Calculated properties

Formula & Case & measured & Theory & Result \\
\hline
low quartz (SiO2) & - & SiO2 (P42/mnm): optical gap = 8.75 eV (single crystal, 290 K, optical absorption threshold) & GW (G0W0@PBE) & calculated smallest direct gap 9.074 eV \\
alpha-Zr2N2S & - & Zr2N2S (P63/mmc): optical gap = 2.9 eV (film, nanostructure, 99 nm, ellipsometry) & mBJ & calculated band gap 1.17 eV \\
hexagonal HfB2 & - & - & DFT (PBEsol) & c-axis resistivity scaling figure of merit (ρ0λ) 23.24 10⁻¹⁶ Ω m² \\
zinc-blende BeS & 6 GPa & - & PBEsol on HSE06 bands + spin-orbit coupling & spherically averaged electron mobility μn (300 K) 784.0 cm2/V·s; directionally averaged hole mobility at room temperature 210.7 cm2/V·s \\